Calculated properties

HSE06 run on ordered Sn0.625Si0.375 (Pm, #6) finished: formation energy from the elements = 0.2 eV atom⁻¹
PET-OMat-S (machine-learned potential) run on Li2ZnGeTe4 (I-4, #82) (remark: without LO-TO splitting) finished: top zone-centre optical mode = 319 cm^-1
PET-OMAD-S (machine-learned potential) run on CuCdAlS3 (Cm, #8) finished: average volume per atom = 20 Å3/atom
LDA run on AgIn2PS2 (I-4m2, #119) finished: elastic constant C33 = 87.80 GPa, elastic constant C44 = 25.51 GPa, ν_VRH = 0.370, longitudinal sound speed in the polycrystalline material = 4.430 km/s, v_t (polycrystal) = 2.014 km/s, θ_D^el = 234.4 K
HSE06 run on In2PbBr2I2 (C2/m, #12), +1.6% equibiaxial strain in (100) finished: theoretical band gap = 2.0 eV
PET-OMat-S (machine-learned potential) run on Ni2TaAl3 (Cmmm), on the lattice of Ti2TaAl3 (remark: without LO-TO splitting) finished: top zone-centre optical mode = 296 cm^-1
HISS run on SrCuGe3 (I4mm) finished: theoretical band gap = 0.0 eV
vdW-DF3-opt2 run on BaSbSi (P-6m2, #187) finished: average volume per atom = 31 Å3/atom
HSEsol run on MgYZn2Pb (I-4m2) finished: wavenumber of the lowest-lying optical phonon at the Brillouin zone centre (negative if imaginary) = 71.29 cm^-1
HISS run on Ti5Ta (P-62m, #189) (remark: doubtful: the cell is unstable against strain in DFT) finished: bulk modulus B_0 = 147 GPa
HSE06 run on KAuSe (Cmcm, #63) (remark: doubtful: two programs disagree under PBEsol) finished: c-axis length = 7.078 Å [expt.: a = 6.494, b = 8.107, c = 6.672 Å (diffraction, on the paper's own axes)]
BEEF-vdW run on Ir5LiAl4 (P4/mmm, #123) finished: DOS within ~0.2 eV of E_F = 0.267 states/eV per atom
GGA-PBEsol run on In2Al4P3As3 (P3m1, #156) finished: formation energy from the elements = -0.4 eV atom⁻¹
GGA-PBEsol run on ScZrRuIr (F-43m, #216) (remark: doubtful) finished: average Fermi velocity = 3.574 10⁵ m/s
r²SCAN run on KRbLaAsSe4 (P2/m) finished: electron effective mass m* = 0.28 m0
HSE06 run on In2GaN2As (P3m1, #156) finished: average volume per atom = 18 Å3/atom
SevenNet-l3i5 (machine-learned potential) run on TaCu3 (Pm-3m) finished: longitudinal sound speed in the polycrystalline material = 4.331 km/s, v_t (polycrystal) = 1.959 km/s, θ_D^el = 275.2 K
r2SCAN+D4 run on CuGaSSe (I212121) finished: formation energy from the elements = -0.7 eV atom⁻¹
TM run on Au5Cd (P-62m) (remark: doubtful: it includes the strain energy of another functional's geometry) finished: formation energy from the elements = -0.1 eV atom⁻¹
GGA-PBEsol run on Ba3SrAg4Se6 (Cm, #8) finished: average volume per atom = 27 Å3/atom
r²SCAN run on Na2ZrF6 (P-62m, #189) finished: wavenumber of the lowest-lying optical phonon at the Brillouin zone centre (negative if imaginary) = 59.82 cm^-1, one-third of the trace of the high-frequency dielectric tensor = 2.331, orientationally averaged refractive index in the long-wavelength limit = 1.527, extraordinary minus ordinary refractive index = 0.050
PET-OMAD-S (machine-learned potential) run on VAsP (C2/m, #12) finished: average volume per atom = 15 Å3/atom
HSE06 run on orthorhombic OsB2 (Pmmn), at 3 GPa finished: DOS within ~0.2 eV of E_F = 0.132 states/eV per atom
r²SCAN run on BaAg2SnS2Se2 (C2, #5), -2% equibiaxial strain in (001) finished: wavenumber of the lowest-lying optical phonon at the Brillouin zone centre (negative if imaginary) = 40.62 cm^-1